Crystal, Space group, System, measured, Theory, Remark, Result
LaNbO4, No. 88, "Zr_La, 1/4 substitution", -, DFT (PBEsol), "doubtful: the moment doesn't fit the electron count, so bands are partly filled on this k-mesh", total magnetization of the cell 0.768 μ_B; largest on-site spin moment 0.460 μ_B
(11-20)-oriented InAlZnO4 surface, No. 160, film 6.6 angstroms in thickness, -, DFT (PBE), -, E_surf 0.99 J/m^2
(110)-oriented zinc-blende Si0.5Ge0.5 surface, -, "hydrogen-terminated film, 5.9 Å thick", -, HSE06@PBE, -, EA 2.90 eV
TaNbTiN3, No. 143, "neutral V_Ta, 36-site supercell", -, DFT (PBEsol), -, average outward movement of the atoms coordinating the defect site 0.090 angstrom; maximum change in position of a host atom 0.154 angstrom
ZrScAg3Hg3, No. 6, -, -, DFT (LDA), doubtful: it includes the strain energy of another functional's geometry, ΔH_mix relative to ZrScHg6 (P-6m2) and ZrScAg6 (P-6m2) -32.80 meV/atom
ordered Mg0.25Cd0.5Zn0.25S, No. 6, "Cl_S (next to 3 Cd and 1 Zn), doped with 12.5% chlorine", -, DFT (PBE), -, computed maximum bandgap in the neighbourhood of the Fermi energy 1.429 eV; computed occupied-unoccupied gap 0.000 eV
ZnSnAs2, P3m1, "neutral Zn vacancy, 36-atom cell, from the pure elements", -, PET-OMat-S (machine-learned potential), -, formation enthalpy 2.07 eV
TaNb2C3, No. 164, "neutral Nb_Ta, 24-site supercell", -, DFT (PBE), -, density of states within about 0.4 eV of the Fermi energy 0.353 states/eV per atom
SiC, P3m1, "N substituting for C (site 1 of 5), 1 in 20", "undoped SiC (6H, P63mc): band gap = 3.02 eV", r2SCAN+D3(BJ), -, computed maximum bandgap in the neighbourhood of the Fermi energy 1.856 eV; computed occupied-unoccupied gap 0.000 eV
MgCd5, P-62m, -, -, DFT (PBE), doubtful: it includes the strain energy of another functional's geometry, "mixing enthalpy (reference states: Cd and Mg, both in space group P63/mmc) -40.81 meV/atom"
SrHfSb2Te2, No. 99, "neutral Hf_Sb, 24-site supercell", -, DFT (r2SCAN), doubtful, total magnetization of the cell 0.406 μ_B; largest on-site spin moment 0.091 μ_B
iridarsenite (IrAs2), -, -, -, DFT (PBEsol), -, shortest interatomic distance d_min 2.425 angstrom
(11-20)-oriented LiBiO3 surface, No. 167, film 8.1 angstroms in thickness, -, DFT (PBEsol), -, avg. NN distance rNN 1.968 angstrom; z_max − z_min of the slab's atomic positions 7.305 angstrom; shortest interatomic distance d_min 1.864 angstrom
ordered In0.8Ga0.2As, No. 160, -, -, DFT (PBEsol), -, a-axis length 4.251 angstrom; c lattice constant 52.06 angstrom
PtS2, P-3m1, "sheet, 1 layer", -, DFT (PBEsol), -, EA 4.37 eV
GaAlSb2, P3m1, "C substituting for Sb (site 5 of 6), 1 in 18", -, DFT (PBEsol), -, a-axis length 4.248 angstrom; c lattice constant 21.22 angstrom; average bond length at the dopant site (4 nearest neighbors) 2.046 angstrom; per-atom volume change ΔV/V0 -4.520 %
AlCu, No. 123, "(001) biaxial strain, ε∥ = +1.5%", -, WC, -, density of states within about 0.4 eV of the Fermi energy 0.309 states/eV per atom
Ti2CN, No. 166, "neutral V_C, 28 atoms per supercell, pure elements as reference", -, DFT (PBE), -, formation enthalpy 0.80 eV
Ni2AsBi, No. 187, -, -, DFT (PBEsol), -, lowest zone-center optical phonon frequency (negative if imaginary) 118.3 1/cm
omega-Zr, P6/mmm, "(0001) surface, 14.5 Å film", -, DFT (LDA), -, density of states within about 0.2 eV of the Fermi energy 1.127 states/eV per atom
AuIn4, No. 139, "neutral V_In (12-fold site), in the indium-rich limit, using a cell of 25 atoms", -, DFT (r2SCAN), doubtful, formation enthalpy 0.09 eV
(100)-oriented IrPtGeSi surface, No. 31, film 7.2 angstroms in thickness, -, optB88-vdW, -, density of states within about 0.2 eV of the Fermi energy 0.531 states/eV per atom
(100)-oriented HfCoNiSi2 surface, No. 119, film 5.6 angstroms in thickness, -, DFT (PBE), -, magnetic moment 0.03 Bohr magnetons per atom
alpha-GeSe, Pnma, "sheet, 2 layers", "GeSe (Pnma): smallest direct gap = 1.52 eV (nanostructure, 4 layers, diffuse reflectance)", DFT (LDA), -, computed minimum direct band gap 0.691 eV